DFT results

Crystal  Space group  Case  Functional  Remark  Result  experiment
Pt1 Sn1 Te4  No. 12  (100) face, 21.9 Å thick film  PBE  doubtful: it includes the strain energy of another functional's geometry  surface energy 0.02 J/m2  -
altaite (PbTe)  -  -  PBEsol  -  volume 33.4 Å³/atom  volume 33.36 Å³/atom (120 K, diffraction)
Hf1 Te2  No. 164  free-standing 2D crystal, layer count 1  rev-vdW-DF2  -  density of states within about 0.2 eV of the Fermi level 0.189 states/eV per atom  -
ordered In0.75Ga0.25Sb  No. 215  -  PET-OMAD-S (machine-learned potential)  -  formation energy -0.08 eV/atom  -
O2 Zr1  No. 137  (100) face, 7.2 Å thick film  PBE  -  electron affinity 2.47 eV  O2 Zr1 (phase not stated): electron affinity 2.5 eV
Al1 O4 Ta1  No. 15  (010) face, 5.0 Å thick film  RPBE  -  ionization potential 6.57 eV  -
MgZn2Cd3O6  P3m1  -  PBE  -  calculated band gap 0.27 eV  -
Ga1 S4 Sb3 Te2  No. 8  -  LDA  doubtful: it includes the strain energy of another functional's geometry  formation energy -0.29 eV/atom  -
Ga3As2Bi  P1  -  LDA  -  calculated gap between filled and empty levels 0.000 eV  -
Lu  P63/mmc  (0001) surface, 5.5 Å film  PBEsol  -  density of states within about 0.2 eV of the Fermi level 2.710 states/eV per atom  -
B20 CrSi  -  (001) face, 9.1 Å thick film  LDA  doubtful  work function 4.48 eV  CrSi (P213): work function 3.47 eV (298 K)
Al2 Rh1 Ru1  No. 123  -  BLYP  doubtful: it includes the strain energy of another functional's geometry  formation energy -0.87 eV/atom  -
Co1 Mo1  No. 123  (101) face, 12.8 Å thick film  PBEsol  -  surface energy 2.92 J/m2  -
L12 Fe3Ge  -  (111) face, 8.4 Å thick film  PBE  -  magnetic moment 1.68 μB/atom  -
hexagonal Ag2O  P-3m1  (10-11) surface, 12.1 Å film  r²SCAN+rVV10  -  density of states at the Fermi level 0.643 states/eV per atom  -
Ge1 Lu1 O7 Sc1 Si1  No. 1  -  PBEsol  -  electron effective mass 0.48 m_e  -
alpha-Bi2Se3  -  free-standing 2D crystal, 3L  HSE06  -  electron affinity 5.04 eV  -
CaGe2  P63mc  Zn substituting for Ge (site 2 of 2), 1 in 16  PBE  doubtful: it includes the strain energy of another functional's geometry  substitution energy 0.41 eV  -
Al1 In1 O3  No. 160  (11-20) face, 9.7 Å thick film  r2SCAN  -  ionization potential 5.89 eV  -
ordered Ba0.5Sr0.5FI  No. 74  -  PBEsol  doubtful: it includes the strain energy of another functional's geometry  formation energy -2.98 eV/atom  -
Mg2 O3 Zn1  No. 71  -  r2SCAN  doubtful: it includes the strain energy of another functional's geometry  formation energy -2.49 eV/atom  -
Cl1 K1  -  (001)-cut slab, ~12 Å thick, outermost K replaced by Au  PBEsol  -  ionization potential 6.70 eV  -
P1 S5 Se2 W4  No. 156  near configuration  LDA  doubtful: it includes the strain energy of another functional's geometry  interaction energy of the pair (negative for attraction) 0.166 eV  -
B1 P1  No. 187  neutral oxygen interstitial (O_i), 36 atoms per supercell  rev-vdW-DF2  -  largest shift of a host atom 0.214 Å  -
Cd1 Mg4 O6 Zn1  No. 1  -  PBEsol  -  density 4.104 g/cm³; mean distance to the nearest neighbour 1.986 Å; lattice constant a 5.757 Å; lattice constant b 5.759 Å; lattice constant c 6.183 Å; mean distance from Zn to its 4 nearest neighbours 2.003 Å  -
ordered MgHf0.5Zr0.5O3  No. 146  -  PBEsol  -  electron effective mass 2.20 m_e  -
SnPtS3Se  Pm  sheet, 1 layer  PBE+D3(BJ)  -  cleavage energy 0.43 J/m2  -
tetragonal ZnF2  -  (110) face, 6.7 Å thick film  PBEsol  -  electron affinity 5.07 eV  -
Ca3 Ge1 S1  No. 221  -  PBE  doubtful: differences from other cells or methods may come from unequal k-meshes, smearings or other settings  bulk modulus 38 GPa  -
Ca1 O6 Pb1 Ti2  No. 99  -  PBE  -  lattice constant a 3.802 Å; lattice constant c 9.245 Å  -
Ba1 S3 Se1  No. 11  (100) face, 16.3 Å thick film  PBEsol  -  ionization potential 4.78 eV  -
ordered InP0.5Sb0.5  No. 156  (11-20) face, 6.7 Å thick film  HSE06+D3(BJ)  -  calculated band gap 1.30 eV  -